| crystal | symmetry | system | theory | remark | result | experiment |
|---|---|---|---|---|---|---|
| Co1 Cu1 In1 Pd1 | #216 | - | DFT-LDA | - | average band velocity magnitude at EF 2.725 10⁵ m/s | - |
| MnSe (manganese monoselenide) | #166 | (0001) plane strained biaxially by -2% | vdW-DF | - | total magnetic moment per atom 0.00 μB/atom | - |
| spinel cobalt(II,III) sulfide | - | (110) plane strained biaxially by -1.5% | r²SCAN | - | density of states within about 0.4 eV of the Fermi energy 0.634 states/eV per atom | - |
| orthorhombic mercury monoxide | - | +1.5% shear, axes [001] and [100] | HSE06@PBE | - | computed E_gap 2.18 eV | unstrained HgO (Pnma): band gap 2.2 eV (at an unstated temperature) |
| ordered Ge0.1Si0.9 | #160 | (0001) plane strained biaxially by -1.5% | Tersoff (force field) | - | energy difference ΔE with respect to the unstrained lattice 6.137 meV atom⁻¹; average in-plane normal stress (+ tensile, − compressive) -3.285 GPa | - |
| ordered CdSe0.2Te0.8 | #160 | - | GGA-PBEsol | - | formation enthalpy -0.39 eV per atom | - |
| C3 Si2 Sn1 | #156 | (0001) plane strained biaxially by -1% | RPBE+D3 | - | computed Eg (direct) 1.865 eV | - |
| Br5 Cl1 Cs2 Pb1 Sn1 | #38 | - | GGA-PBEsol | - | formation enthalpy -1.40 eV per atom | - |
| spinel trisilicon tetranitride | - | - | LAK | doubtful: it includes the strain energy of another functional's geometry | formation enthalpy -1.04 eV per atom | formation enthalpy -776 kJ/mol (powder, oxide melt drop solution calorimetry) |
| Co2 Ge1 Si1 Ti2 | #31 | - | vdW-DF-C09 | doubtful: it includes the strain energy of another functional's geometry | formation enthalpy -0.76 eV per atom | - |
| Mo5 N6 Ti1 | #12 | - | GGA-PBEsol | - | mass per unit volume 8.724 g/cm³; mean distance to the closest neighbouring atom 2.130 Å; a 14.66 Å; lattice parameter b 2.837 Å; c 5.597 Å; ∠(a, c) of the conventional cell 90.10 degrees | - |
| rock-salt InP | Fm-3m | - | DFT-LDA | - | cell volume per atom 20.0 Å³/atom | InP (F-43m): volume 25.03 Å³/atom (diffraction) |